{"formula": "B33 ZrNi", "sg": "Cmcm", "xc": "DFT (PBE)", "a-axis length [Å]": 3.298, "unit cell dimension b [Å]": 10.00, "lattice parameter c [Å]": 4.075, "mass density [g/cm³]": 7.411, "mean distance to the closest neighbouring atom [Å]": 2.655, "minimum interatomic distance [Å]": 2.630, "experimental value": "a = 3.262, b = 9.972, c = 4.103 Å (orthorhombic Cmcm, 300 K, powder XRD, on the paper's own axes)"}
{"formula": "moncheite (platinum ditelluride)", "case": "As_Te, site fraction 1/18", "xc": "PBE+D3(BJ)", "a-axis length [Å]": 4.034, "lattice parameter c [Å]": 5.060, "⟨dNN⟩ (dopant site, 3-fold coordination) [Å]": 2.577, "volume change per atom [%]": -1.183}
{"formula": "InGaAs2", "sg": "P3m1", "xc": "DFT (r2SCAN)", "a-axis length [Å]": 4.150, "lattice parameter c [Å]": 13.73, "mass density [g/cm³]": 5.421, "mean distance to the closest neighbouring atom [Å]": 2.519, "minimum interatomic distance [Å]": 2.457}
{"formula": "TlBiSe2", "sg": "R-3m", "xc": "DFT (PBEsol)", "a-axis length [Å]": 4.241, "lattice parameter c [Å]": 22.18, "experimental value": "a = 4.24, c = 22.33 Å (rhombohedral)"}
{"formula": "hafnium indium carbide MAX phase", "case": "+1.5% biaxial strain in the (0001) plane, indexed on the ordered cell", "xc": "DFT (PBE)", "a-axis length [Å]": 3.374, "lattice parameter c [Å]": 14.77, "experimental value": "unstrained Hf2InC (P63/mmc): a = 3.31 Å (powder, X-ray diffraction)"}
{"formula": "Nb4C3Si MAX phase", "xc": "DFT (PBEsol)", "a-axis length [Å]": 3.151, "lattice parameter c [Å]": 22.88}
{"formula": "Ni4SiGe3", "sg": "Pm", "case": "Al_Ge (site 3 of 3), doped with 16.7% aluminum", "xc": "DFT (PBE)", "remark": "doubtful", "a-axis length [Å]": 5.363, "unit cell dimension b [Å]": 3.418, "lattice parameter c [Å]": 5.798}
{"formula": "InAl2", "sg": "P-3m1", "xc": "DFT (PBE)", "a-axis length [Å]": 3.098, "lattice parameter c [Å]": 7.351, "mass density [g/cm³]": 4.587, "mean distance to the closest neighbouring atom [Å]": 2.910, "average distance between In and its 12 nearest neighbours [Å]": 3.122}